{"formula": "orthorhombic Al2BaS2Se2", "sg": "Cccm", "xc": "DD-r2SCANH", "computed widest DOS gap near the Fermi level EF [eV]": 5.099, "computed HOMO-LUMO energy gap ΔEHL [eV]": 5.099}
{"formula": "orthorhombic TaBiO4", "sg": "Pnc2", "case": "tin replacing bismuth (Sn_Bi), sublattice concentration 1/4", "xc": "GW (G0W0@r2SCAN)", "computed widest DOS gap near the Fermi level EF [eV]": 1.466, "computed HOMO-LUMO energy gap ΔEHL [eV]": 1.282, "experiment": "undoped TaBiO4 (P-1): band gap 3.06 eV (powder, UV-vis diffuse reflectance)"}
{"formula": "trigonal Cu2BaGeS4", "sg": "P3121", "case": "neutral hydrogen interstitial defect (H_i), calculated in a cell of 24 atoms", "xc": "HSE06", "computed widest DOS gap near the Fermi level EF [eV]": 1.786, "computed HOMO-LUMO energy gap ΔEHL [eV]": 0.537, "total spin moment per cell [μB]": 1, "max. atomic spin moment ms [μB]": 0.226, "experiment": "undoped Cu2BaGeS4 (P3121): band gap 2.47 eV (powder)"}
{"formula": "monoclinic ordered Cd0.5Zn0.5S0.8Se0.2", "sg": "Cm", "case": "neutral selenium vacancy (V_Se) (site 2 of 2), calculated in a cell of 40 atoms", "xc": "DSH", "computed widest DOS gap near the Fermi level EF [eV]": 2.344, "computed HOMO-LUMO energy gap ΔEHL [eV]": 2.344}
{"formula": "tetragonal WAl2O6", "sg": "P42/mnm", "case": "molybdenum replacing tungsten (Mo_W), sublattice concentration 1/4", "xc": "HSE06", "computed widest DOS gap near the Fermi level EF [eV]": 2.640, "computed HOMO-LUMO energy gap ΔEHL [eV]": 2.640}
{"formula": "monoclinic SiS2", "sg": "P21/c", "case": "indium replacing silicon (In_Si), sublattice concentration 1/12", "xc": "rVV10", "computed widest DOS gap near the Fermi level EF [eV]": 2.708, "computed HOMO-LUMO energy gap ΔEHL [eV]": 0.000}
{"formula": "monoclinic Sn3GeO5", "sg": "P21", "xc": "PBEsol", "computed widest DOS gap near the Fermi level EF [eV]": 1.488, "computed HOMO-LUMO energy gap ΔEHL [eV]": 1.488}
{"formula": "monoclinic ZnS", "sg": "Cm", "case": "silicon replacing sulfur (Si_S) (site 4 of 5), sublattice concentration 1/20", "xc": "HSE06", "remark": "doubtful", "computed widest DOS gap near the Fermi level EF [eV]": 1.320, "total spin moment per cell [μB]": 0.500, "max. atomic spin moment ms [μB]": 0.143, "experiment": "undoped ZnS (cubic, F-43m): band gap 3.68 eV (298 K)"}
{"formula": "monoclinic GaIn5P3As3", "sg": "Pm", "case": "magnesium replacing indium (Mg_In) (site 2 of 5), sublattice concentration 1/10", "xc": "r2SCAN+rVV10", "remark": "doubtful", "computed widest DOS gap near the Fermi level EF [eV]": 0.516}
{"formula": "trigonal FeBaTeO6", "sg": "P312", "case": "neutral oxygen vacancy (V_O), calculated in a cell of 27 atoms", "xc": "r2SCAN", "remark": "doubtful", "computed widest DOS gap near the Fermi level EF [eV]": 0.709, "computed HOMO-LUMO energy gap ΔEHL [eV]": 0.709}
{"formula": "high-pressure δ-V2O5", "case": "hafnium replacing vanadium (Hf_V), 25% Hf doping", "xc": "HSE06", "remark": "doubtful", "computed widest DOS gap near the Fermi level EF [eV]": 1.900, "experiment": "undoped V2O5 (orthorhombic Pmmn): optical gap 2.11 eV (powder, 300 K, UV-vis diffuse reflectance)"}
{"formula": "rhombohedral VBaF6", "sg": "R-3m", "xc": "r2SCAN+D3(BJ)-ATM", "computed widest DOS gap near the Fermi level EF [eV]": 2.847, "computed HOMO-LUMO energy gap ΔEHL [eV]": 0.742}
{"formula": "tetragonal Zn3P2", "case": "selenium replacing zinc (Se_Zn) (site 3 of 3), sublattice concentration 1/24", "xc": "HSE06", "computed widest DOS gap near the Fermi level EF [eV]": 1.199, "computed HOMO-LUMO energy gap ΔEHL [eV]": 1.199, "experiment": "undoped Zn3P2 (P42/nmc): band gap 1.5 eV (300 K, direct)"}
{"formula": "MgSiO3 post-perovskite", "sg": "Cmcm", "xc": "HSEsol", "computed widest DOS gap near the Fermi level EF [eV]": 7.296, "computed HOMO-LUMO energy gap ΔEHL [eV]": 7.296, "experiment": "MgSiO3 (enstatite, Pbca): band gap 8.8 eV (300 K, normal-incidence specular reflectance)"}
{"formula": "Cs2Ba3Cu2Sb2S10", "sg": "P-1", "case": "Te substituting for S (site 1 of 5), 1 in 20", "xc": "HSE06", "computed widest DOS gap near the Fermi level EF [eV]": 2.321, "computed HOMO-LUMO energy gap ΔEHL [eV]": 2.321}
{"formula": "gamma-PbGe4O9", "case": "indium replacing germanium (In_Ge) (site 3 of 3), sublattice concentration 1/8", "xc": "HSE06", "computed widest DOS gap near the Fermi level EF [eV]": 3.849, "computed HOMO-LUMO energy gap ΔEHL [eV]": 0.415, "total spin moment per cell [μB]": 0.999, "max. atomic spin moment ms [μB]": 0.274}
{"formula": "rhombohedral Y4Ba3O9", "sg": "R3", "case": "antimony replacing yttrium (Sb_Y) (site 3 of 4), sublattice concentration 1/8", "xc": "HSE06", "computed widest DOS gap near the Fermi level EF [eV]": 3.410, "computed HOMO-LUMO energy gap ΔEHL [eV]": 3.410, "experiment": "undoped Y4Ba3O9 (R3): band gap 5.59 eV (powder, diffuse reflectance)"}
{"formula": "monoclinic InSc6YN8", "sg": "C2/m", "xc": "HSE06", "computed widest DOS gap near the Fermi level EF [eV]": 1.417, "computed HOMO-LUMO energy gap ΔEHL [eV]": 1.417}
{"formula": "orthorhombic SbAsS3", "sg": "Pnma", "xc": "r2SCAN+D4", "computed widest DOS gap near the Fermi level EF [eV]": 1.510, "computed HOMO-LUMO energy gap ΔEHL [eV]": 1.510, "experiment": "SbAsS3 (amorphous): optical gap 1.87 eV (film, 298 K, indirect allowed Tauc fit, after 532 nm laser illumination, optical transmission)"}
{"formula": "hexagonal Ga2S3", "sg": "P61", "xc": "PBEsol0", "computed widest DOS gap near the Fermi level EF [eV]": 3.504, "computed HOMO-LUMO energy gap ΔEHL [eV]": 3.504, "experiment": "Ga2S3 (Cc): band gap 3.2 eV"}
{"formula": "triclinic Ga2MgSe2Te2", "sg": "P1", "case": "neutral gallium vacancy (V_Ga) (site 1 of 2), calculated in a cell of 35 atoms", "xc": "PBE0", "computed widest DOS gap near the Fermi level EF [eV]": 1.861, "computed HOMO-LUMO energy gap ΔEHL [eV]": 1.861, "total spin moment per cell [μB]": 1, "max. atomic spin moment ms [μB]": 0.327}
{"formula": "Al2MgO4 spinel", "sg": "Fd-3m", "case": "molybdenum replacing magnesium (Mo_Mg), sublattice concentration 1/8", "xc": "r2SCAN", "remark": "doubtful", "computed widest DOS gap near the Fermi level EF [eV]": 3.239, "computed HOMO-LUMO energy gap ΔEHL [eV]": 0.000}
{"formula": "In3AlP3Sb", "sg": "Pm", "case": "neutral Al-on-Sb antisite, 32-atom cell", "xc": "HSE06", "remark": "doubtful: the k-points may have missed a band edge, or a crossing of bands", "computed widest DOS gap near the Fermi level EF [eV]": 0.532, "computed HOMO-LUMO energy gap ΔEHL [eV]": 0.532}
{"formula": "monoclinic InNaK2P2", "sg": "C2/c", "xc": "HSE06", "computed widest DOS gap near the Fermi level EF [eV]": 1.926, "computed HOMO-LUMO energy gap ΔEHL [eV]": 1.926}
{"formula": "hexagonal AlBa3N3", "sg": "P63/m", "case": "neutral native aluminum interstitial (Al_i), calculated in a cell of 42 atoms", "xc": "r2SCAN+D4", "computed widest DOS gap near the Fermi level EF [eV]": 0.264, "computed HOMO-LUMO energy gap ΔEHL [eV]": 0.264}
{"formula": "rhombohedral CdCN2", "sg": "R-3m", "case": "hafnium replacing cadmium (Hf_Cd), sublattice concentration 1/8", "xc": "optB86b-vdW", "computed widest DOS gap near the Fermi level EF [eV]": 2.015, "computed HOMO-LUMO energy gap ΔEHL [eV]": 0.000}
{"formula": "orthorhombic PtCs2SSe", "sg": "Imm2", "case": "neutral sulfur-on-selenium antisite defect (S_Se), calculated in a cell of 35 atoms", "xc": "HSE06", "computed widest DOS gap near the Fermi level EF [eV]": 2.194, "computed HOMO-LUMO energy gap ΔEHL [eV]": 2.194}
{"formula": "monoclinic AsNbO4", "sg": "P21", "case": "germanium replacing arsenic (Ge_As), sublattice concentration 1/4", "xc": "HSE06", "computed widest DOS gap near the Fermi level EF [eV]": 2.269, "computed HOMO-LUMO energy gap ΔEHL [eV]": 2.269, "total spin moment per cell [μB]": 1, "max. atomic spin moment ms [μB]": 0.151}
{"formula": "CsAlCl4", "sg": "Pnma", "xc": "GW (G0W0@r2SCAN)", "computed widest DOS gap near the Fermi level EF [eV]": 8.599, "computed HOMO-LUMO energy gap ΔEHL [eV]": 8.599}
{"formula": "monoclinic ordered MgHf0.5Ti1.5O5", "sg": "Cm", "case": "vanadium replacing titanium (site 3 of 3), 11.1% V doping", "xc": "HSE06", "computed widest DOS gap near the Fermi level EF [eV]": 3.524, "computed HOMO-LUMO energy gap ΔEHL [eV]": 3.524, "total spin moment per cell [μB]": 1, "max. atomic spin moment ms [μB]": 0.801}
{"formula": "rhombohedral Be2H4BNO3F2", "sg": "R3", "case": "silicon replacing boron (Si_B), sublattice concentration 1/4", "xc": "DD-RSH-CAM", "computed widest DOS gap near the Fermi level EF [eV]": 6.088, "computed HOMO-LUMO energy gap ΔEHL [eV]": 6.088, "total spin moment per cell [μB]": 1, "max. atomic spin moment ms [μB]": 0.131, "experiment": "undoped Be2H4BNO3F2 (R32): optical gap 8.12 eV (UV absorption edge)"}
{"formula": "Sr3CaF8", "sg": "I4/mmm", "case": "neutral Sr vacancy (site 2 of 2), 48-atom cell", "xc": "r2SCAN", "computed widest DOS gap near the Fermi level EF [eV]": 7.467, "computed HOMO-LUMO energy gap ΔEHL [eV]": 0.000}